{"formula": "Cu4TiS4", "sg": "I-42m", "xc": "DFT-PBEsol", "hole mass (harmonic mean over directions) [m_e]": 1.406}
{"formula": "FeCo2Si", "sg": "Fm-3m", "case": "+0.5% biaxial strain in the (001) plane", "xc": "DFT-PBE", "mean Fermi velocity [10⁵ m/s]": 2.941, "largest spin moment on one atom [μB]": 2.841, "observed": "unstrained FeCo2Si (L2_1 full Heusler, Fm-3m): ordered moment = 2.6 μB (for Fe, 300 K, XMCD at L2)"}
{"formula": "LiCuCl2", "sg": "R-3m", "case": "at 3 GPa", "xc": "DFT-r2SCAN", "change in volume [%]": -5.434}
{"formula": "magnesium orthogermanate", "sg": "P-3m1", "xc": "DFT-PBEsol", "elastic constant C13 [GPa]": 60.52, "elastic constant C33 [GPa]": 321.6, "elastic constant C44 [GPa]": 62.83}
{"formula": "Cd2SeTe", "sg": "P-4m2", "xc": "DFT-PBE", "volume [Å³/atom]": 33.4}
{"formula": "D0a TaNi3", "xc": "MACE-MPA-0 (machine-learned potential)", "energy of formation [eV/atom]": -0.36}
{"formula": "TiPt2NiSi4", "sg": "Pm", "case": "+2.4% biaxial strain in the (010) plane", "xc": "PET-OMat-S (machine-learned potential)", "volume [Å³/atom]": 14.8}
{"formula": "Ti3Nb2Ru5", "sg": "P2/m", "case": "+1.6% uniaxial strain along [100]", "xc": "MACE-MPA-0 (machine-learned potential)", "volume [Å³/atom]": 15.2}
{"formula": "Mg2Zn3O5", "sg": "Imm2", "case": "-1.5% biaxial strain in the (001) plane", "xc": "DFT (LDA)", "theoretical band gap [eV]": 1.75, "observed": "Zn0.6Mg0.4O (alloy, wurtzite, P63mc): optical gap = 4.35 eV (film, 298 K, direct-gap plot, excitonic edge, barrier layer, optical transmittance)"}
{"formula": "α-mercurous molybdate", "sg": "C2/c", "xc": "DFT-PBEsol", "hole mass (harmonic mean over directions) [m_e]": 0.523}
{"formula": "iron monoboride", "sg": "Pnma", "case": "-4.5% uniaxial strain along [100], other dimensions held", "xc": "MS2", "net moment [μB/atom]": 0.54, "observed": "unstrained FeB (FeB type, Pnma): saturation moment per atom = 0.56 μB (bulk magnetic measurements)"}
{"formula": "BeZnSeTe", "sg": "R3m", "xc": "DFT-PBEsol", "energy of formation [eV/atom]": -0.44}
{"formula": "CaTiO2S", "sg": "P4/mmm", "xc": "MS2", "hole mass (harmonic mean over directions) [m_e]": 1.441}
{"formula": "Be4Se3S5", "sg": "P1", "xc": "DFT (LDA)", "hole mass (harmonic mean over directions) [m_e]": 0.934}
{"formula": "TaVO5", "sg": "P21/m", "case": "+2.4% biaxial strain in the (001) plane", "xc": "DFT-HSE06", "theoretical smallest direct gap [eV]": 3.261}
{"formula": "cubic perovskite YAlO3", "sg": "Pm-3m", "case": "at 2 GPa", "xc": "WC", "volume [Å³/atom]": 9.9, "observed": "YAlO3 (P63/mmc) at ambient pressure: volume = 12.34 Å³/atom (diffraction)"}
{"formula": "In4GaN2As3", "sg": "R3m", "xc": "PET-MAD-S 1.6 (machine-learned potential)", "elastic constant C44 [GPa]": 27.27}
{"formula": "CsCl-type RbBr", "sg": "Pm-3m", "xc": "SevenNet-l3i5+D3(BJ) (machine-learned potential)", "remark": "without LO-TO splitting", "top optical phonon [cm-1]": 75, "observed": "RbBr (Fm-3m): highest zone-centre phonon = 88 cm⁻¹ (film, far-infrared transmission)"}
{"formula": "Ti3GeO8", "sg": "P3m1", "xc": "GFN1-xTB (tight binding)", "theoretical band gap [eV]": 3.23}
{"formula": "TiNbAlC", "sg": "P-6m2", "case": "+1.6% biaxial strain in the (0001) plane", "xc": "DFT-r2SCAN", "volume [Å³/atom]": 14.4}
{"formula": "NaCd", "sg": "Pmmn", "case": "-2.4% uniaxial strain along [100]", "xc": "DFT-PBEsol", "volume [Å³/atom]": 23.8}
{"formula": "Na2PbSn", "sg": "P63/mmc", "xc": "optB86b-vdW", "volume [Å³/atom]": 30.6}
{"formula": "C15 YIr2", "sg": "Fd-3m", "xc": "DFT-r2SCAN", "energy of formation [eV/atom]": -0.90, "observed": "formation enthalpy = -178 kJ/mol, or -0.616 eV per atom (give or take 0.029, by direct-synthesis calorimetry)"}
{"formula": "HfZrS4", "sg": "I-4m2", "xc": "MACE-MPA-0 (machine-learned potential)", "volume [Å³/atom]": 23.7}